Simulation summary

As measured, InP (F-43m) has a volume of 25.41 Å³/atom (diffraction). When wurtzite indium monophosphide in No. 186 is calculated with GFN1-xTB (tight binding), the average volume per atom is 26.7 Å^3/atom. We ran SevenNet-0 (machine-learned potential) on Hf2NbO8Ti in No. 111 (biaxial ε∥ = +0.75%, (001) plane) and found that its average volume per atom is 11.0 Å^3/atom. We ran PBE on ordered Sn0.5Si0.5C in No. 156 (biaxial ε∥ = +2.4%, (0001) plane) and found that its average volume per atom is 13.9 Å^3/atom. We ran LDA on AgGaSeTe in No. 8 and found that its average volume per atom is 21.8 Å^3/atom.